First-principles data

Calculations on Ni4B3N3 (space group P3m1, trigonal) with DFT-r2SCAN yield a largest atomic moment of 0.98 μB, a magnetisation of 0.43 T, a size of the spin polarisation at Fermi level of 71 % and a lead of parallel spins over the best other order of 0.0 meV per magnetic atom. With DFT-r2SCAN, we obtain for KPbO4B (space group Pnma, orthorhombic) an electronic permittivity by r2SCAN of 3.62. With r2SCAN+rVV10, we obtain for VCoF8 (space group P2_1, monoclinic) an energy of formation of -2.63 eV per atom. With r2SCAN+U, we obtain for double perovskite ReMn2NiO6 a volume of 10.5 Å³ per atom. With r2SCAN+rVV10, we obtain for Tl4RbCl5 (space group P2_1, monoclinic) (no spin) a calculated band gap of 2.35 eV. With DFT-r2SCAN, we obtain for CsNiC3N3 (space group C2, monoclinic) a net moment of 0.00 μB per atom. Calculations on CaEuRu4P4 (space group P4/mmm) with DFT-r2SCAN yield a bulk modulus of 95 GPa. With DFT-r2SCAN, we obtain for PtNi3N (space group Pm-3m, cubic) a shear modulus of 81 GPa and a Young's modulus of 218 GPa. With DFT-HSE06, we obtain for FeO (space group C2/c) a calculated band gap of 2.29 eV. With diffusion Monte Carlo on cohesion (with LDA's fixed nodes, against r2SCAN), we obtain for BaSeO4 (space group Pnma) a correction by diffusion Monte Carlo to the cohesive energy of -0.06 eV per atom. With r2SCAN+rVV10, we obtain for PdTl2Se2 (space group Pbam, orthorhombic) a net moment of 0.00 μB per atom. With r2SCAN+rVV10, we obtain for KEuCl3 (space group R-3) an energy of formation of -2.57 eV per atom. With HSEsol, we obtain for Sr3SbCl3 (space group Pm-3m, cubic) a volume of 34.4 Å³ per atom. Calculations on Na3BiO4 (space group P2/c) with DFT-r2SCAN yield a volume of 12.9 Å³ per atom. In the lab, Na3BiO4 (P2/c) shows a volume of 13.08 Å³/atom (diffraction). Calculations on FeK2O3 (space group Cmcm, orthorhombic) (double counting: following, kelvin: 600) with PBEsol+DMFT at 600 K yield a magnetic ions' share of the states at the poorer edge of that gap of 42 %. With r2SCAN+D4, we obtain for BiSb (space group Pnma) (no spin) a density of 8.29 g/cm³ and a states at Fermi level of 0.033 per eV per atom. In the lab, BiSb (R-3m) shows a density of 8.392 g/cm³ (284.15 K, specific gravity of Bi-Sb alloy). With r2SCAN+rVV10, we obtain for LiAlTe2 (space group P-4m2) a calculated band gap of 2.04 eV. Calculations on La2CsI4Br (space group I4/mcm, tetragonal) with HSE06+D3 yield a volume of 35.9 Å³ per atom. Calculations on RuSiS (space group Pmn2_1, orthorhombic) with DFT-r2SCAN yield an energy of formation of -0.55 eV per atom. Calculations on Na2W2O7 (space group C2/m) with DFT-PBE yield a net moment of 0.00 μB per atom. Calculations on Zr3Sc3N2S4 (space group P-6m2, hexagonal) with DFT-r2SCAN yield a bulk modulus of 150 GPa. With diffusion Monte Carlo on cohesion (with LDA's fixed nodes, against r2SCAN+rVV10), we obtain for P3BrCl14 (space group I4/m, tetragonal) a correction by diffusion Monte Carlo to the cohesive energy of -0.10 eV per atom. Calculations on Fe3CsSb5 (space group P6/mmm, hexagonal) with DFT-r2SCAN yield a volume of 27.5 Å³ per atom. Calculations on TiWCo2Si2 (space group P21/m) (no spin) with DFT-r2SCAN yield a density of 8.99 g/cm³, a cohesive energy of 5.80 eV/atom and a states at Fermi level of 0.44 per eV per atom. With DFT-HSE06, we obtain for NbSeIBr2 (space group P2/c, monoclinic) a calculated least direct gap of 1.70 eV. With r2SCAN+rVV10, we obtain for RuTiF6 (space group R-3, rhombohedral) a density of 4.43 g/cm³, an energy above competing phases of 68 meV/atom and a cohesive energy of 4.95 eV/atom. With DFT-PBE, we obtain for Fe2O3 (space group P3_121, trigonal) a largest atomic moment of 3.14 μB, a magnetisation of 0.00 T and a lead of parallel spins over the best other order of -649 meV per magnetic atom. In the lab, Fe2O3 (hematite, R-3c) shows an ordered moment of 4.9 μB (for Fe, bulk). In the lab, Fe2O3 (γ) shows a saturation magnetisation of 0.503 T. With r2SCAN+rVV10, we obtain for CdHg2F6 (space group P-62m, hexagonal) a density of 9.47 g/cm³, an energy above competing phases of -4 meV/atom and a cohesive energy of 2.85 eV/atom. With DFT-r2SCAN, we obtain for perovskite FeCaO3 (space group Pnma, orthorhombic) (remark: the magnetic order is undecided) a largest atomic moment of 3.46 μB, a magnetisation of 0.00 T, a size of the spin polarisation at Fermi level of 0.0 % and a lead of parallel spins over the best other order of -2 meV per magnetic atom. Experiment gives it an ordered moment of 3.5 μB (for Fe, the larger of two Fe moments, in a spiral model, at 15 K, by neutron diffraction, on a powder). Calculations on TlF2 (space group P4/mmm) with DFT-HSE06 yield a calculated least direct gap of 2.78 eV, a density of 8.27 g/cm³ and an energy above competing phases of 81 meV/atom. Calculations on BiAuCs2 (space group Cmcm, orthorhombic) with DFT-PBE yield an energy of formation of -0.45 eV per atom. With DFT-r2SCAN, we obtain for Bi2Ni3Mn2O12 (space group R-3) a density of 7.51 g/cm³, an energy above competing phases of 147 meV/atom and a cohesive energy of 4.39 eV/atom.